Experiment gives CuInTe2 (I-42d) a band gap of 0.95 eV. According to PBE+D3, CuAu-ordered CuInTe2 [P-4m2] has a calculated band gap of 0.0 eV.
At the LAK level, GePt6Si2 [P31m, No. 157] shows a calculated band gap of 0.0 eV.
Experimentally, Mo0.5W0.5S2 (alloy, P63/mmc) has a band gap of 1.4 eV (photoluminescence at ambient conditions). According to optB88-vdW, ordered Mo0.5W0.5S2 [Cm, No. 8] has a calculated band gap of 0.9 eV.
At the DFT-PBE level, BaCClNTe [P2_1/m, No. 11] shows a calculated band gap of 2.7 eV.
When CdS (wurtzite, zincblende) is measured, the band gap is 2.42 eV (300 K, direct). At the PBE+D3(BJ) level, rock-salt CdS [Fm-3m] (started as rocksalt) shows a calculated band gap of 0.2 eV.
At the DFT (LDA) level, KSbO3 [R-3] (+4.5% shear strain between [0001] and [11-20]) shows a calculated band gap of 2.4 eV.
According to PBE0@PBE, Cd3In2GeO8 [Cm] has a calculated band gap of 2.5 eV.
As measured, GaSe (P63/mmc) has a band gap of 2.0 eV. According to PBE+D3(BJ), beta-gallium monoselenide has a calculated band gap of 0.8 eV.